crystal	space group	theory	volume [Å³ per atom]	expt.
Eu3Mg5Si5	Pnma	DFT-r2SCAN	22.1	-
Cs3Fe2Cl9	P63/mmc	r²SCAN+U+rVV10	28.3	volume = 28.79 Å³/atom (diffraction)